Computed values

Formula  Space group  Case  Theory  Remark  E_f [eV atom⁻¹]  experiment
InAl2N2As  Imm2, No. 44  -  GGA-PBEsol  -  -0.70  -
La2GaAlO6  C2/m, No. 12  -  SevenNet-0 (machine-learned potential)  -  -3.02  -
Cu2In2S3Se  C2, No. 5  -  SevenNet-l3i5 (machine-learned potential)  -  -0.48  -
RuCoNi  I4mm  -  GGA-PBEsol  -  0.14  -
HfZrGe2O8  Cm, No. 8  -  GGA-PBEsol  -  -2.55  -
GeSiO4  Immm, No. 71  -  GGA-PBEsol  -  -2.22  -
monoclinic cobalt diantimonide  P21/c, No. 14  -  r²SCAN  doubtful: it includes the strain energy of another functional's geometry  -0.11  formation enthalpy = -54 kJ/mol, or -0.187 eV/atom (298 K)
zinc monosulfide  P63/mmc, No. 194  -  SevenNet-l3i5 (machine-learned potential)  -  -0.52  ZnS (sphalerite, F-43m): formation enthalpy = -202.9 kJ/mol, or -1.051 eV/atom (298 K)
WMoP3Bi  Cm, No. 8  -  r²SCAN  -  -0.09  -
TaZr3N4  R-3m, No. 166  -  WC  doubtful: it includes the strain energy of another functional's geometry  -1.74  -
ZrTi3Si3Ge  Pm  -  GGA-PBEsol  -  -0.82  -
Re2TeMoO12  P4mm, No. 99  -  r²SCAN  doubtful: it includes the strain energy of another functional's geometry  -1.50  -
Mo2Ru3  R-3m  -  RPBE  -  0.14  -
Sn2LaTaO6  Pmm2, No. 25  -  LAK  doubtful: it includes the strain energy of another functional's geometry  -2.50  -
YLuO3  R-3c, No. 167  -  GGA-PBE  -  -3.36  -
tantalum digermanide  Pnma, No. 62  -  GGA-PBE  -  -0.16  -
lanthanum orthotantalate  P-4m2, No. 115  -  r²SCAN  doubtful: it includes the strain energy of another functional's geometry  -3.19  -
Ta3VTe8  P3m1  -  MACE-MPA-0 (machine-learned potential)  doubtful: it includes the strain energy of another functional's geometry  -0.34  -
W4S5Se3  Cm, No. 8  Cm ordering, 35% unlike pairs  GGA-PBE  doubtful: it includes the strain energy of another functional's geometry  -0.73  -
Hf2GeSiO8  Cmm2  -  GGA-PBE  -  -2.70  -
HfSnO4  P2/c, No. 13  -  GGA-PBEsol  doubtful: it includes the strain energy of another functional's geometry  -2.71  -
SrCdF4  P4/mmm  -  GGA-PBE  -  -3.04  -
Al4P3As  Amm2, No. 38  -  MACE-MPA-0+D3(BJ) (machine-learned potential)  -  -0.54  -
In2Ga3As5  R3m  -  r²SCAN  -  -0.40  -
Hf2ZrSiO8  Pmm2, No. 25  -  revTPSS  doubtful: it includes the strain energy of another functional's geometry  -3.02  -
TaNb2CP2  Cm, No. 8  -  GGA-PBEsol  doubtful: it includes the strain energy of another functional's geometry  -0.65  -
TaNbS5  Pm, No. 6  -  r²SCAN  -  -0.75  -
SeSnO4  Cmmm, No. 65  -  GGA-PBEsol  -  -1.09  -
m-hafnium(IV) oxide  -  -  revPBE  doubtful: it includes the strain energy of another functional's geometry  -3.32  formation enthalpy = -1145 kJ/mol (298 K, Barin thermochemical tables)
Au3SbS3  R3c, No. 161  -  PET-OMat-S+D3(BJ) (machine-learned potential)  -  -0.18  -
Li4Co3Ge  R32  -  GGA-PBE  -  0.07  -
Ba3Ti2ZrO9  Cmmm  -  GGA-PBE  -  -3.18  -